Calculated properties

rock-salt LaAs in Fm-3m, -2% biaxial strain in the (001) plane | GGA-PBEsol | V/N: 27.6 A^3/atom [lab value: unstrained LaAs (Fm-3m): volume 29.09 Å³/atom (diffraction)]
LiBaBi in #189 | PBE+D3(BJ) | V/N: 32.5 A^3/atom
HgMnTe₂ in #8 | PBE+U | V/N: 35.2 A^3/atom
Pt₃Zn₂Al in #123 | GGA-PBE | V/N: 14.6 A^3/atom
WMoSe₄ in #187, +2.4% biaxial strain parallel to (0001) | PBE+D3(BJ) | V/N: 20.6 A^3/atom
Hf₃ZrSe₈ in #12, -2% biaxial strain parallel to (100) | PBE+D3(BJ) | V/N: 23.5 A^3/atom
Rb2Sc2Cr2O7 in P-3m1 | PBE+U | V/N: 21.2 A^3/atom
Ga₆O in #166 | GGA-PBEsol | V/N: 20.4 A^3/atom